rhombohedral Mg2Ni3As [R-3m] was studied in r2SCAN+rVV10, where its D(E) averaged from about 0.4 eV below to about 0.4 eV above EF equals 0.470 states/eV per atom.

The neutral P vacancy (site 2 of 4) in trigonal ordered Hf0.25Zr0.75P [P3m1] (32-atom simulation cell) was studied in r2SCAN-L, where its D(E) averaged from about 0.4 eV below to about 0.4 eV above EF equals 0.378 states/eV per atom.

Within HISS, SrTa3O6 [R3m] is found to have a D(E) averaged from about 0.4 eV below to about 0.4 eV above EF of 0.273 states/eV per atom.

Within r2SCAN+SOC, the neutral Sn self-interstitial in tetragonal Mg9InSn2 [P4/mmm] (24-atom simulation cell) (remark: doubtful) is found to have a D(E) averaged from about 0.4 eV below to about 0.4 eV above EF of 0.347 states/eV per atom.

Within BEEF-vdW, tetragonal ZrCo4P2 [P4_2/mnm] is found to have a D(E) averaged from about 0.4 eV below to about 0.4 eV above EF of 1.046 states/eV per atom, a spin polarization ratio near the Fermi energy of -12.25 % and a largest local spin magnetic moment μ_spin of 0.386 μ_B.

Within LDA, trigonal ordered WVS2.5Te1.5 [P3m1] is found to have a D(E) averaged from about 0.4 eV below to about 0.4 eV above EF of 0.463 states/eV per atom, a spin polarization ratio near the Fermi energy of -12.16 % and a largest local spin magnetic moment μ_spin of 0.617 μ_B.

Within TM, Ba replacing Th in orthorhombic Th2Al2C3 [Pnnm] (1 of 8 replaced) is found to have a D(E) averaged from about 0.4 eV below to about 0.4 eV above EF of 0.316 states/eV per atom.

Within r2SCAN+SOC, a neutral La vacancy (next to 2 Ge and 1 In) in La4InGe [P21/m] (24-atom cell) is found to have a D(E) averaged from about 0.4 eV below to about 0.4 eV above EF of 0.997 states/eV per atom.

monoclinic Sr2Rh2Ga3 [C2/m] was studied in LDA, where its D(E) averaged from about 0.4 eV below to about 0.4 eV above EF equals 0.461 states/eV per atom.

Sb replacing Se in monoclinic Bi3SeS3 [P2_1/m] (1 of 4 replaced) was studied in PBEsol, where its D(E) averaged from about 0.4 eV below to about 0.4 eV above EF equals 0.298 states/eV per atom.

Within r2SCAN+D3(BJ), PtPdTe4 [C2/m] is found to have a D(E) averaged from about 0.4 eV below to about 0.4 eV above EF of 0.412 states/eV per atom.

Within PBEsol+U, NdCrO4 [I41/amd] is found to have a D(E) averaged from about 0.4 eV below to about 0.4 eV above EF of 0.386 states/eV per atom, a spin polarization ratio near the Fermi energy of 100 % and a largest local spin magnetic moment μ_spin of 2.848 μ_B. Experiment gives NdCrO4 (I41/amd) an ordered moment of 0.66 μB (for Cr, 2 K, powder neutron diffraction).

Within PBEsol, a neutral Mg vacancy in Mg3ZrIr4 [Im-3m] (32-atom cell) (remark: doubtful: the average over energy may be far from the value at the Fermi level itself, and can even change the other way) is found to have a D(E) averaged from about 0.4 eV below to about 0.4 eV above EF of 0.515 states/eV per atom.

A neutral Al-on-Co antisite (site 1 of 2) in Ti2IrRhCo2Al2 [P-4m2] (32-atom cell) was studied in r2SCAN, where its D(E) averaged from about 0.4 eV below to about 0.4 eV above EF equals 0.315 states/eV per atom, its spin polarization ratio near the Fermi energy equals 92.09 %, its total spin magnetic moment of the cell equals 8 μ_B and its largest local spin magnetic moment μ_spin equals 1.346 μ_B.

Within PBEsol, rhombohedral MgScPd4Sn2 [R-3m] is found to have a D(E) averaged from about 0.4 eV below to about 0.4 eV above EF of 0.423 states/eV per atom.

Within r2SCAN, orthorhombic Ru4BeSn7 [Imma] (dopants on mutually distant sites) is found to have a D(E) averaged from about 0.4 eV below to about 0.4 eV above EF of 0.594 states/eV per atom.

Within rMS-RPBEl, triclinic BaPt2InSn [P-1] is found to have a D(E) averaged from about 0.4 eV below to about 0.4 eV above EF of 0.539 states/eV per atom.

C15 TaV2 [Fd-3m] was studied in r2SCAN+rVV10+SOC, where its D(E) averaged from about 0.4 eV below to about 0.4 eV above EF equals 1.239 states/eV per atom.

The neutral Ge vacancy (site 1 of 2) in tetragonal Si4CGe3 [P-4m2] (64-atom simulation cell) was studied in r2SCAN, where its D(E) averaged from about 0.4 eV below to about 0.4 eV above EF equals 0.070 states/eV per atom.

Ca replacing Ag in cubic AgSnBi [F-43m] (1 of 8 replaced) was studied in TM, where its D(E) averaged from about 0.4 eV below to about 0.4 eV above EF equals 0.396 states/eV per atom.

tetragonal MgLa4Cu [P4/mmm] was studied in r2SCAN, where its D(E) averaged from about 0.4 eV below to about 0.4 eV above EF equals 1.242 states/eV per atom.

Within optPBE-vdW, B replacing N in hexagonal Zr2ZnN [P6_3/mmc] (B doping level: 12.5%) is found to have a D(E) averaged from about 0.4 eV below to about 0.4 eV above EF of 0.620 states/eV per atom.

Within r2SCAN, monoclinic Co3PdNi6 [P2_1/m] is found to have a D(E) averaged from about 0.4 eV below to about 0.4 eV above EF of 0.984 states/eV per atom, a spin polarization ratio near the Fermi energy of -68.94 %, a G_Hill of 88.08 GPa, a VRH Young's modulus of 232.6 GPa, a largest local spin magnetic moment μ_spin of 2.025 μ_B and a Poisson's ratio νH in the Hill approximation of 0.320.

In replacing Mg in tetragonal Mg2Pt9Ag [P4/mmm] (1 of 8 replaced) was studied in PBEsol, where its D(E) averaged from about 0.4 eV below to about 0.4 eV above EF equals 0.762 states/eV per atom.

P substituting for Sb in Ni9Zn2Sb [P4/mmm] (1 in 4) was studied in r2SCAN, where its D(E) averaged from about 0.4 eV below to about 0.4 eV above EF equals 0.750 states/eV per atom, its spin polarization ratio near the Fermi energy equals -46.57 %, its total spin magnetic moment of the cell equals 11.99 μ_B and its largest local spin magnetic moment μ_spin equals 0.534 μ_B.

hexagonal Sr8Cu7Pd [P-6m2] (dopants on mutually distant sites) was studied in BEEF-vdW, where its D(E) averaged from about 0.4 eV below to about 0.4 eV above EF equals 0.597 states/eV per atom.

Within LDA, Pb substituting for Ir in B2 IrAl [Pm-3m] (1 in 16) is found to have a D(E) averaged from about 0.4 eV below to about 0.4 eV above EF of 0.362 states/eV per atom.

tetragonal CaMgY2 [P4mm] was studied in r2SCAN+SOC, where its D(E) averaged from about 0.4 eV below to about 0.4 eV above EF equals 1.288 states/eV per atom.

Ca3Pt4Si2 [C2/m] was studied in r2SCAN+SOC, where its D(E) averaged from about 0.4 eV below to about 0.4 eV above EF equals 0.455 states/eV per atom.

Within HISS, tetragonal TaMo2MnRu2 [I4/mmm] is found to have a D(E) averaged from about 0.4 eV below to about 0.4 eV above EF of 0.539 states/eV per atom.

Within r2SCAN, orthorhombic CaMg2Rh [Pnma] is found to have a D(E) averaged from about 0.4 eV below to about 0.4 eV above EF of 0.461 states/eV per atom.

Cr replacing Mo in tetragonal TaMoN [P4/nmm] (1 of 8 replaced) was studied in HLE17, where its D(E) averaged from about 0.4 eV below to about 0.4 eV above EF equals 0.337 states/eV per atom.